Simulation summary

* PbMn6Ge (P4/mmm): PBE (remark: not the ground state) average volume per atom 13.8 Å³ per atom
* V4S7Se (R3m): PET-OMat-S (machine-learned potential) average volume per atom 17.9 Å³ per atom
* CoFe4 (I4/mmm): PBE average volume per atom 11.6 Å³ per atom
* PbSiAs2 (R3m): PET-MAD-S 1.6+D3(BJ) (machine-learned potential) average volume per atom 29.1 Å³ per atom
* B5P3As2 (R3m), +1% biaxial strain in the (0001) plane: PBEsol average volume per atom 12.6 Å³ per atom
* Cd2SeTe (P4/nmm), starting structure Pmn2_1: rev-vdW-DF2 average volume per atom 25.7 Å³ per atom
* Ga2AlScN4 (Pm): PET-OMat-S (machine-learned potential) average volume per atom 12.2 Å³ per atom
* Mn5SrAs3 (Cmcm): PBE average volume per atom 16.1 Å³ per atom
* PbCdAs2 (P-4m2), at a pressure of 2 GPa: PBE average volume per atom 29.9 Å³ per atom
* 4H-SiC (P6_3mc): GFN1-xTB (tight binding) average volume per atom 11.3 Å³ per atom [observed: SiC (R3m): volume 10.35 Å³/atom (diffraction)]
* Hf5CN4 (R-3m): PBE average volume per atom 11.8 Å³ per atom
* InSc2Y2N5 (I4mm), (001) plane strained biaxially by +1%: PBE average volume per atom 13.5 Å³ per atom
* HfZrSi2O8 (C222): r2SCAN average volume per atom 11.3 Å³ per atom
* TiHfPb2O6 (P4mm), (110) plane strained biaxially by -1.6%: MACE-MPA-0 (machine-learned potential) average volume per atom 13.7 Å³ per atom
* Au7Zn (P2/m), -1.5% uniaxial strain along [010]: PBEsol average volume per atom 16.6 Å³ per atom
* SrCrMnO4 (Pmmn): PBE+U average volume per atom 13.3 Å³ per atom
* Y2O3 (R-3c), -0.8% biaxial strain in the (11-20) plane: WC average volume per atom 14.2 Å³ per atom [observed: unstrained Y2O3 (Ia-3): volume 14.81 Å³/atom (diffraction)]
* Ga2AsCl (P-6m2): rev-vdW-DF2 average volume per atom 25.2 Å³ per atom
* B2 AuCd (Pm-3m): PET-MAD-S 1.6 (machine-learned potential) average volume per atom 18.8 Å³ per atom [observed: volume 18.30 Å³/atom (diffraction)]
* TaNb (Cmmm): PET-MAD-S 1.6 (machine-learned potential) average volume per atom 18.2 Å³ per atom
* Sn2S3Te (R-3m): PBE average volume per atom 27.2 Å³ per atom
* orthorhombic tridymite (SiO2) (C222_1), +0.75% axial strain in the [100] direction: PET-OMAD-S (machine-learned potential) average volume per atom 15.5 Å³ per atom [observed: unstrained SiO2 (C2221): volume 15.08 Å³/atom (diffraction)]
* InAg (C2/m): revPBE average volume per atom 22.4 Å³ per atom
* SnZrSrBaO6 (F-43m), (001) plane strained biaxially by +0.8%: PBEsol average volume per atom 14.1 Å³ per atom